zinc-blende MgSe [F-43m], (110) surface, 6.3 Å film by GGA-PBEsol → ionization energy 5.96 eV
CdHgZnTe3 [Imm2], (100) face, 4.5 Å film by PET-OMAD-S+D3(BJ) (machine-learned potential) → surface energy 0.42 J/m2
Ba2SrSn3O9 [P-3m1] by rigid-ion Morse (force field) → shear modulus (Hill average) 91.87 GPa, Young's modulus (Hill average) 229.9 GPa, highest zone-centre vibration of the computed cell 808.4 cm⁻¹, energy of mixing from BaSnO3 and SrSnO3 in the Pm-3m structure 1.451 meV/atom
Co2C [Pnnm], (001) surface, 7.1 Å film by LDA → surface energy 3.45 J/m2
CoNi2Cu [P4mm], (110) surface, 7.1 Å film by GGA-PBE → mean distance to the nearest neighbour 2.434 Å, distance between the film's outermost nuclei 5.372 Å, shortest distance between two atoms 2.395 Å
InGaAsSb [P3m1], neutral Sb-on-Ga antisite, 36-atom cell, from the pure elements by r²SCAN (remark: doubtful: it includes the strain energy of another functional's geometry) → formation energy 2.07 eV
LiSbSn2O6 [R3] by GGA-PBE → bulk modulus 86 GPa
Ga5AlSb6 [P3m1], neutral vacant Sb site (VSb) (site 5 of 6), 36-atom cell by LDA → calculated gap between filled and empty levels 0.000 eV
Ag12Sn3Sb [Pmm2], neutral vacant Sn site (VSn) (site 1 of 3), 32-atom cell by r²SCAN → mean outward shift of the defect site's first shell of neighbours -0.065 Å, largest shift of a host atom 0.086 Å
CoCuO4 [Cmmm], (100) face, 6.0 Å film by revPBE (remark: doubtful: it includes the strain energy of another functional's geometry) → surface energy 0.63 J/m2
α-cristobalite SiO2 [P41212], (001) surface, 8.6 Å film by HSE06@PBE → electron affinity 3.62 eV; vs measured: SiO2 (amorphous): electron affinity = 0.9 eV (300 K, approximate)
bcc tantalum, (110) face, 13.9 Å film by spline MEAM (force field) → surface energy 2.75 J/m2; vs measured: Ta (bcc, Im-3m): mean surface energy = 2.8 J/m²
ordered PbTe0.25Se0.75 [Pm-3m] by PET-OMAD-S (machine-learned potential) → energy of mixing from PbTe and PbSe in the Fm-3m structure 24.55 meV/atom
InGaNAs [P3m1], (11-20) surface, 5.6 Å film by GGA-PBE → electron affinity 4.58 eV
copper (Cu), (311) face, 10.7 Å film by GGA-PBEsol → density of states within about 0.2 eV of the Fermi level 0.293 states/eV per atom
CaMgH4 [P21/m], (100) face, 11.5 Å film by HSE06+D3(BJ) → ionization energy 6.47 eV
YSc4N5 [C2/m], (100) face, 14.1 Å film by revPBE (remark: doubtful: it includes the strain energy of another functional's geometry) → surface energy 2.79 J/m2
Ti2Sn [P63/mmc] by GGA-PBEsol → lattice constant a 4.689 Å, lattice constant c 5.561 Å, density 6.725 g/cm³, mean distance to the nearest neighbour 2.732 Å, shortest distance between two atoms 2.707 Å; vs measured: a = 4.653, c = 5.7 Å (diffraction)
Ag3Au, (111)-oriented slab, about 9 Å thick, with Sn for the outermost Au by GGA-PBE → work function 4.26 eV
ordered CdTe0.5Se0.5 [C222], neutral vacant Cd site (VCd), under -3.6% of biaxial strain in the (110) plane ({100} on the underlying cubic axes), 32-atom cell, from the pure elements by r²SCAN (remark: doubtful: it includes the strain energy of another functional's geometry) → formation energy 2.71 eV
Sb2Te2Se, sheet by HSE06@PBE → calculated band gap 1.32 eV
Sc3AlN4 [C2/m] by r²SCAN → lattice constant a 10.31 Å, lattice constant b 3.113 Å, lattice constant c 5.415 Å, density 4.223 g/cm³, mean distance to the nearest neighbour 2.166 Å, β of the conventional cell 99.63 °
LiScO2 [P41212], (001) surface, 6.6 Å film by rSCAN (remark: doubtful: it includes the strain energy of another functional's geometry) → surface energy 1.35 J/m2
Ti3MoN2 [C2] by PET-OMAD-S (machine-learned potential) → volume 12.1 Å³/atom
ordered In0.75Ga0.25P [P-43m] by PBEsol+D3 → shear modulus (Hill average) 35.13 GPa, Young's modulus (Hill average) 91.08 GPa, energy of mixing from InP and GaP in the F-43m structure 11.54 meV/atom, Poisson's ratio (Hill average) 0.296, Vickers hardness (empirical estimate) 5.304 GPa, longitudinal speed of sound in a polycrystal 5.069 km/s
Zr2HfGeO8 [I-4] by GGA-PBEsol → highest zone-centre vibration of the computed cell 735.9 cm⁻¹, energy of mixing from ZrGeO4 and ZrHfO4 in the I41/a structure -11.19 meV/atom
Na2CuTiS4 [P-6m2] by PET-OMat-S (machine-learned potential) → elastic constant C44 13.55 GPa, Poisson's ratio (Hill average) 0.347
ordered LuAl0.25Ga0.75O3 [R3] by MACE-MPA-0 (machine-learned potential) → bulk modulus 179 GPa
Ti4AlSi3 [I4/mmm] by r²SCAN → density of states within about 0.4 eV of the Fermi level 0.571 states/eV per atom
Hf2Se3Te [Cm], sheet, 1 layer by PBE+D3(BJ) (remark: doubtful) → density of states within about 0.2 eV of the Fermi level 0.109 states/eV per atom
zinc oxide (ZnO), neutral vacant Zn site (VZn), 36-atom cell by GGA-PBE → mean outward shift of the defect site's first shell of neighbours 0.217 Å, largest shift of a host atom 0.278 Å
romarchite (tin monoxide), 2D form, 2 layers by PBE+D3 → ionization energy 4.54 eV; vs measured: SnO (P4/nmm): ionisation energy = 4.65 eV (film, p-type, measured in air, photoelectron spectroscopy in air)